Calculated properties

With HSE06 hybrid DFT, we obtain for ordered Sr3Si0.5Ge0.5O (Imm2) (at 1.5 GPa) a calculated smallest direct gap of 0.564 eV.

Calculations on Ac2YTl3Te6 (C2/m) (+1% biaxial strain in the (010) plane) with r2SCAN meta-GGA yield a calculated smallest direct gap of 1.983 eV.

With EV93, we obtain for MgGa2GeO6 (R3) (on the lattice of MgGa2SnO6) a calculated smallest direct gap of 2.974 eV.

With HSE06 hybrid DFT, we obtain for ordered Sn0.25Si0.75O2 (P-4) a calculated smallest direct gap of 5.907 eV.

Calculations on Ga2AlP3 (I-4m2) (at 1.5 GPa) with M08-HX yield a calculated smallest direct gap of 4.522 eV.

With HSE06+D3(BJ), we obtain for V2O5 (P-1) (-1% uniaxial strain along [100]) a calculated smallest direct gap of 3.602 eV, a strain energy E_s of 0.141 meV per atom and a uniaxial normal stress (compression negative) of -0.339 GPa. Experimentally, unstrained V2O5 (Pmmn) has a smallest direct gap of 2.3 eV (powder, diffuse reflectance).

With HSE06 hybrid DFT, we obtain for CsAuSe3 (C2/c) a calculated smallest direct gap of 1.819 eV.

With HSE06 hybrid DFT, we obtain for BeZnTe2 (R3m) (+2.4% biaxial strain in the (0001) plane) a calculated smallest direct gap of 2.744 eV.